First-principles data

Within GGA-PBEsol, enargite-type Cu3PS4 ((010) biaxial strain, ε∥ = -1.5%, ε⊥ = 0) is found to have a lowest zone-center optical phonon frequency (negative if imaginary) of 64.31 1/cm.

Within vdW-DF-C09, NaLuPo2 [R-3m] is found to have a lowest zone-center optical phonon frequency (negative if imaginary) of 70.48 1/cm.

Within r²SCAN, BeMg3S4 [I-42m, no. 121] is found to have a lowest zone-center optical phonon frequency (negative if imaginary) of 140.8 1/cm, an ε∞ (isotropic average) of 4.052, a long-wavelength refractive index n∞ averaged over polarisation directions of 2.013 and an optical birefringence (extraordinary minus ordinary) of -0.002.

211 MAX phase Nb2AlC was studied in r²SCAN, where its lowest zone-center optical phonon frequency (negative if imaginary) equals 85.70 1/cm.

Within GGA-PBEsol, AlB2As3 [P3m1, no. 156] is found to have a lowest zone-center optical phonon frequency (negative if imaginary) of 72.87 1/cm, an average κL at 300 K of 66.93 W/m-K, a κ_lat ⊥ c at 300 K of 81.22 W/m-K, a κL along the c axis at 300 K of 38.36 W/m-K and an isotropic average of the lattice thermal conductivity tensor at 300 K in the absence of isotopic disorder of 67.97 W/m-K.

K2GeCl6 [I4/m, no. 87] (applied [100]–[001] shear of +3%) was studied in r²SCAN, where its lowest zone-center optical phonon frequency (negative if imaginary) equals 24.98 1/cm, its ε∞ (isotropic average) equals 2.830 and its long-wavelength refractive index n∞ averaged over polarisation directions equals 1.682.

Ba2LaTaO6 [C2/m, no. 12] (biaxially strained by -2% in the (001) plane) was studied in r²SCAN+D3(BJ), where its lowest zone-center optical phonon frequency (negative if imaginary) equals 86.70 1/cm, its ε∞ (isotropic average) equals 4.346 and its long-wavelength refractive index n∞ averaged over polarisation directions equals 2.085.

Within r²SCAN, LiCo2Si [Fm-3m, no. 225] (keeping the LiRh2Si lattice) is found to have a lowest zone-center optical phonon frequency (negative if imaginary) of 194.2 1/cm.

In3GaAsSb3 [Pm, no. 6] was studied in r²SCAN, where its lowest zone-center optical phonon frequency (negative if imaginary) equals 32.67 1/cm.

Within r²SCAN+D3(BJ), SnS2 [Fd-3m] is found to have a lowest zone-center optical phonon frequency (negative if imaginary) of 63.13 1/cm, an ε∞ (isotropic average) of 6.446, a long-wavelength refractive index n∞ averaged over polarisation directions of 2.539 and an optical birefringence (extraordinary minus ordinary) of 0.000. In experiments on SnS2 (CdI2 type, P-3m1), the size of the birefringence is 0.69 (single crystal, at 690 nm). In experiments on SnS2 (P-3m1), the electronic permittivity is 5.7 (along c) and the refractive index is 2.85 (at 589 nm, middle principal value).

BaPtAuGe2 [I-4m2, no. 119] was studied in HSE, where its lowest zone-center optical phonon frequency (negative if imaginary) equals -47.66 1/cm.

Within PET-MAD-S 1.6 (machine-learned potential), Au4Ag2ZnCd [I4/mmm, no. 139] (+3% uniaxial deformation along [110]) is found to have a lowest zone-center optical phonon frequency (negative if imaginary) of 47.18 1/cm.

Within SevenNet-0 (machine-learned potential), Mg5InAl [P4/mmm, no. 123] is found to have a lowest zone-center optical phonon frequency (negative if imaginary) of 80.22 1/cm.

Within HSE, Cd3ZnSeTe3 [R3m] (-2.25% biaxial strain in the (10-10) plane, other dimensions held) is found to have a lowest zone-center optical phonon frequency (negative if imaginary) of 22.76 1/cm.

CuAlSe2 [P3m1, no. 156] was studied in PET-MAD-S 1.6 (machine-learned potential), where its lowest zone-center optical phonon frequency (negative if imaginary) equals 56.83 1/cm.

Within MACE-MPA-0 (machine-learned potential), RhIr2Mg3 [P4/mmm, no. 123] is found to have a lowest zone-center optical phonon frequency (negative if imaginary) of 84.50 1/cm.